CsY₂F₇ in Cmmm, #65, point defect V(F) (q = 0) (site 2 of 3), 40 atoms/cell / r2SCAN / calculated largest gap near EF 4.928 eV / calculated gap between the highest occupied and lowest unoccupied levels 1.240 eV
ZrGeO₄ in C2/c, #15, point defect In(Ge), on 1 of 4 sublattice sites / HSE06 / calculated largest gap near EF 5.080 eV / calculated gap between the highest occupied and lowest unoccupied levels 0.000 eV / total spin magnetic moment of the cell 1 μ_B / largest local spin magnetic moment μ_spin 0.226 μ_B
Hf₅SSe₉ in P3m1, #156, point defect V(Se) (q = 0) (site 5 of 9), 45 atoms/cell / rVV10 / calculated largest gap near EF 0.225 eV / calculated gap between the highest occupied and lowest unoccupied levels 0.000 eV
ScInN₂ in Pmma, #51, point defect C(N) (next to 5 In and 1 Sc), on 1 of 16 sublattice sites / HSE06 / calculated largest gap near EF 1.310 eV / calculated gap between the highest occupied and lowest unoccupied levels 0.000 eV
Cd8Se7Te in Pm, S substituting for Se (site 4 of 5), 1 in 14 / HSE06 / calculated largest gap near EF 1.522 eV / calculated gap between the highest occupied and lowest unoccupied levels 1.522 eV
Rb₅RhSeO₂ in P4/mmm, #123, point defect V(Se) (q = 0), 36 atoms/cell / HSE06 / calculated largest gap near EF 1.600 eV / calculated gap between the highest occupied and lowest unoccupied levels 0.564 eV / total spin magnetic moment of the cell 8 μ_B / largest local spin magnetic moment μ_spin 1.474 μ_B
Sn₂TiO₄ in P4₂/mbc, #135, point defect As(Ti), on 1 of 4 sublattice sites / BLYP (remark: doubtful: the k-mesh, or the interpolation on it, may be too coarse) / calculated largest gap near EF 0.393 eV [measured: Sn2TiO4 (P42/mbc): optical gap = 1.5 eV (roughly, the onset of the photovoltage, at an unstated temperature, by surface photovoltage spectroscopy, on a powder)]
AuInTe2, sheet / HSE06 / calculated largest gap near EF 2.509 eV / calculated gap between the highest occupied and lowest unoccupied levels 2.509 eV
KTlS in P2₁/m, #11, point defect K(Tl) (q = 0), 36 atoms/cell / HSE06 / calculated largest gap near EF 2.266 eV / calculated gap between the highest occupied and lowest unoccupied levels 2.266 eV
Ca₆HfS₈ in Fm3̄m, #225 / HSE06 / calculated largest gap near EF 3.140 eV / calculated gap between the highest occupied and lowest unoccupied levels 3.140 eV
wolframite-type ScTaO₄, point defect Pt(Sc), on 1 of 4 sublattice sites / r²SCAN+rVV10 (remark: doubtful) / calculated largest gap near EF 1.181 eV
Hf2TiGeO8 in P2/m, neutral Ti-on-Hf antisite, 24-atom cell / DD-RSH-CAM / calculated largest gap near EF 4.935 eV / calculated gap between the highest occupied and lowest unoccupied levels 4.935 eV
NaCdSbS3 in C2/c, neutral S vacancy (6-fold site), 24-atom cell / HISS / calculated largest gap near EF 1.465 eV / calculated gap between the highest occupied and lowest unoccupied levels 1.465 eV
KInCl3 in R3 / LDA / calculated largest gap near EF 1.637 eV / calculated gap between the highest occupied and lowest unoccupied levels 1.637 eV
4H-GaSe / HSE06+D3(BJ) / calculated largest gap near EF 1.696 eV / calculated gap between the highest occupied and lowest unoccupied levels 1.696 eV [measured: GaSe (P63mc): band gap = 3.0 eV (film, 2 layers, 77 K, scanning tunnelling spectroscopy)]
Sr₂AgAuO₄ in C2/m, #12, point defect Fᵢ (q = 0), 24 atoms/cell / HSE06 / calculated largest gap near EF 1.933 eV / calculated gap between the highest occupied and lowest unoccupied levels 0.000 eV / largest local spin magnetic moment μ_spin 0.138 μ_B
montroydite (HgO), point defect Mn(Hg), on 1 of 16 sublattice sites / HSE06 (remark: doubtful: the moment doesn't fit the electron count, so bands are partly filled on this k-mesh) / calculated largest gap near EF 1.645 eV / calculated gap between the highest occupied and lowest unoccupied levels 0.000 eV / total spin magnetic moment of the cell 4 μ_B / largest local spin magnetic moment μ_spin 3.472 μ_B [measured: undoped HgO (Pnma): band gap = 2.2 eV]
w-BN in P6₃mc, #186, point defect Fe(B), on 1 of 36 sublattice sites / PBEsol (remark: doubtful) / calculated largest gap near EF 2.191 eV [measured: undoped BN (hexagonal, P63/mmc): band gap = 5.9 eV]
β-Y₂Si₂O₇ in C2/m, #12 / B1WC / calculated largest gap near EF 6.376 eV / calculated gap between the highest occupied and lowest unoccupied levels 6.376 eV
Mg₃Cd₄ZnO₈ in Pmm2, #25, point defect V(Mg) (q = 0) (site 2 of 2), 32 atoms/cell / HISS / calculated largest gap near EF 1.479 eV / calculated gap between the highest occupied and lowest unoccupied levels 0.462 eV / total spin magnetic moment of the cell 2 μ_B / largest local spin magnetic moment μ_spin 0.493 μ_B
VInF₃ in Pm3̄m, #221, point defect Ti(V), on 1 of 6 sublattice sites / HSE06 / calculated largest gap near EF 1.237 eV / calculated gap between the highest occupied and lowest unoccupied levels 0.954 eV / total spin magnetic moment of the cell 1 μ_B / largest local spin magnetic moment μ_spin 2.449 μ_B
Ge₁₃Si in R3, #146, point defect P(Ge) (site 1 of 5), x_P = 3.85% / HSE06 / calculated largest gap near EF 0.625 eV / calculated gap between the highest occupied and lowest unoccupied levels 0.000 eV
InGeO₃ in P3̄1m, #162, point defect As(Ge), on 1 of 6 sublattice sites / HSE06 / calculated largest gap near EF 2.045 eV / calculated gap between the highest occupied and lowest unoccupied levels 0.000 eV
InGa₅BAs₇ in R3m, #160, point defect Be(Ga) (site 3 of 5), x_Be = 5% / HSE06 / calculated largest gap near EF 0.303 eV / calculated gap between the highest occupied and lowest unoccupied levels 0.000 eV